First-principles data

[hybrid DFT (HSE06)] WTeS, two-dimensional crystal: calculated band gap = 1.9 eV
[DFT-PBEsol] alpha-HGaO2 [Pnma, No. 62], +0.75% uniaxial strain along [010]: calculated band gap = 3.5 eV; vs lab value: HGaO2 (Pnma): band gap = 4.9 eV (nanostructure, UV-vis absorption)
[r2SCAN+D3(BJ)] WMo2VTe8 [Pm, No. 6]: calculated band gap = 0.0 eV
[HSE06@PBE] Cs2S (caesium sulphide) [P63/mmc, No. 194]: calculated band gap = 3.1 eV
[HSE06@PBE] Mg2SeTe [R3m, No. 160]: calculated band gap = 2.5 eV
[HSE06@PBE] Se5S [P1, No. 1], +2% uniaxial strain along [001]: calculated band gap = 1.7 eV
[r2SCAN+rVV10] MgSn3Zn2O6 [P3m1]: calculated band gap = 0.9 eV
[hybrid DFT (HSE06)] Na2S [Fm-3m]: calculated band gap = 3.7 eV
[r2SCANh] Au4PF [P-43m, No. 215]: calculated band gap = 1.4 eV
[HSE06@PBE] Cd4Te3Se [P-43m, No. 215]: calculated band gap = 1.3 eV
[DFT (r2SCAN)] NiFeTiO5 [Amm2, No. 38]: calculated band gap = 0.0 eV
[DFT (r2SCAN)] InSb3Se3Te3, two-dimensional crystal, on the lattice of BiSb3Se3Te3: calculated band gap = 0.7 eV
[DFT-PBE] GaAlN2 [P4/mmm, No. 123]: calculated band gap = 1.0 eV
[PBE0@PBE] LiInO2 (lithium indate) [R-3m, No. 166]: calculated band gap = 4.6 eV; vs lab value: LiInO2 (I41/amd): optical gap = 4.0 eV (from a Tauc plot, at an unstated temperature, by diffuse reflectance, on a powder)
[hybrid DFT (HSE06)] NaAgO [F-43m, No. 216]: calculated band gap = 0.2 eV
[HSE06@PBE] CaPbHf2O6 [P4/mmm, No. 123]: calculated band gap = 4.4 eV
[DFT-PBEsol] ScPS4 [I-4]: calculated band gap = 1.4 eV
[PBE0] CdI2 (cadmium(II) iodide) [R-3m, No. 166]: calculated band gap = 3.8 eV; vs lab value: CdI2 (phase not stated): band gap = 3.1 eV (bulk)
[PBE+D4] In3Al3P3Sb2As [Aem2, No. 39]: calculated band gap = 0.0 eV
[HSE06@PBE] Ba2ZrSnO6 [P4/mmm, No. 123], at 8 GPa: calculated band gap = 4.5 eV; vs lab value: BaZr0.5Sn0.5O3 (alloy, Pm-3m) at ambient pressure: band gap = 4.2 eV (UV-vis diffuse reflectance at room temperature)
[vdW-DF-C09] α-PbF2 [Pnma]: calculated band gap = 4.1 eV; vs lab value: PbF2 (CaF2 type, Fm-3m): band gap = 5.0 eV (approximate)
[DFT-PBEsol] Sc5InAlN7 [Cm, No. 8], -2.4% biaxial strain in the (001) plane, other dimensions held: calculated band gap = 0.6 eV
[hybrid DFT (HSE06)] Cd2SSe [P4/nmm, No. 129]: calculated band gap = 0.6 eV
[B3LYP] InS (indium(II) sulfide) [Pnnm, No. 58], +4.5% shear strain between [100] and [001]: calculated band gap = 2.5 eV; vs lab value: unstrained InS (Pnnm): band gap = 1.9 eV (single crystal, 300 K, optical measurements)